Formula, Symmetry, Case, Theory, Remark, Result, measured
Ti2PbC MAX phase, -, -0.75% biaxial strain in the (0001) plane, PBEsol, -, volume 15.0 Å³/atom, -
PtBi2, P-3m1, started as C2/m, PBE, -, energy of formation -0.17 eV/atom, -
GeSi5N8, R-3m, at 12 GPa, r2SCAN, doubtful, hole mass (harmonic mean over directions) 1.056 m_e, -
CaZn3O4, Pmm2, -, MACE-MPA-0+D3(BJ) (machine-learned potential), -, bulk modulus 111 GPa, -
InScN2, P3m1, +2% uniaxial strain along [1-100], PBEsol, -, mean transverse strain -0.805 %, -
SmRu3Si2, P6/mmm, -, PBEsol, -, net moment 0.80 μB/atom, -
CoCu2Al, Cmmm, -, LDA, -, density of states within about 0.2 eV of the Fermi level 0.751 states/eV per atom; mean Fermi velocity 2.726 10⁵ m/s; spin polarisation near the Fermi level -46.08 %; largest spin moment on one atom 1.232 μB, -
NaBiF2Br2, P4mm, +1% biaxial strain in the (001) plane, PBE, without LO-TO splitting, top optical phonon 275 cm-1, -
WReS3Se, P3m1, -, vdW-DF, -, density of states within about 0.2 eV of the Fermi level 0.598 states/eV per atom, -
HfRu2NiSi4, Pm, +0.5% uniaxial strain along [001], r2SCAN, -, "density of states within about 0.2 eV of the Fermi level 0.295 states/eV per atom; energy relative to the unstrained cell 0.169 meV/atom; uniaxial stress, positive in tension 0.767 GPa", -
MoWS2Te2, -, sheet, PBE, -, computed smallest direct gap 1.543 eV, -
TiWAl6, C2/m, -1.5% uniaxial strain along [010], PET-MAD-S 1.6 (machine-learned potential), -, volume 15.1 Å³/atom, -
TiNiSi4, R-3m, -, PET-OMat-S (machine-learned potential), -, energy of formation -0.34 eV/atom, -
V3MoNi8, C2/m, -, PBEsol, -, volume 11.2 Å³/atom, -
Co3NiSi4, R3, on the lattice of Co3PdSi4, PBEsol, -, density of states within about 0.2 eV of the Fermi level 0.416 states/eV per atom, -
CaBaHf2O6, Amm2, -, SevenNet-l3i5 (machine-learned potential), -, energy of formation -3.34 eV/atom, -
LiBrF6, R-3, -, SevenNet-l3i5 (machine-learned potential), doubtful: it relaxed to a cell whose proportions differ from the given one's by over 8%, volume 18.5 Å³/atom, -
ZnGeO2, P4mm, -, rev-vdW-DF2, -, density 4.692 g/cm³; mean distance to the nearest neighbour 2.022 Å; lattice constant a 3.789 Å; lattice constant c 4.191 Å; mean distance from the Zn site to its 4 nearest neighbours 1.991 Å, -
Fe2Co2PtNi7, Pmm2, "+4.5% biaxial strain in the (001) plane, other dimensions held", PBE, -, computed band gap 0.00 eV, -
ScAlN2, P3m1, -, r2SCAN, -, hole mass (harmonic mean over directions) 2.887 m_e, -
TaSi5C6, P3m1, "+3% biaxial strain in the (0001) plane, other dimensions held", PBE, -, "density of states within about 0.4 eV of the Fermi level 0.170 states/eV per atom; mean in-plane stress, positive in tension 14.25 GPa", -
BaMnCoAs2, I-4m2, -, LDA, -, density of states within about 0.2 eV of the Fermi level 0.606 states/eV per atom; largest spin moment on one atom 0.000 μB, -
Pb2LaNbO6, C2/m, -, AM05, -, computed smallest direct gap 1.948 eV, -
BaSrHf2O6, Pmm2, +1% biaxial strain in the (100) plane, PBE+rVV10L, -, computed smallest direct gap 3.822 eV, -
Au3CuSn4, P-3m1, +0.8% uniaxial strain along [1-100], PBEsol, -, volume 21.5 Å³/atom, -
willemite-II Si3N4, -, -, LDA, -, volume 9.5 Å³/atom, "Si3N4 (P63/m): volume 10.39 Å³/atom (200 K, diffraction)"
Sn4Si4Te9S3, P1, -, LAK, -, mean electron mass 0.49 m_e, -
B11 TiAg, P4/nmm, -0.75% uniaxial strain along [100], EAM (force field), -, "energy relative to the unstrained cell 0.297 meV/atom; uniaxial stress, positive in tension -0.669 GPa", -
Mn6Pt5Ni, Pmmm, -, PET-OMat-S (machine-learned potential), -, bulk modulus 138 GPa, -
MoSe2, -, "nanosheet, +1% biaxial strain in its plane", HSE06@PBE, -, computed smallest direct gap 1.811 eV, -
MgZnO2, Cm, +0.75% uniaxial strain along [100], rigid-ion Morse (force field), -, "energy relative to the unstrained cell 0.181 meV/atom; uniaxial stress, positive in tension 0.624 GPa", -
SnSi2O6, C2, +1.2% biaxial strain in the (100) plane, PBEsol, -, lattice constant a 9.118 Å; lattice constant b 4.929 Å; lattice constant c 5.755 Å; density 3.479 g/cm³; mean distance to the nearest neighbour 1.664 Å; shortest distance from O to its first shell of neighbours 1.626 Å, -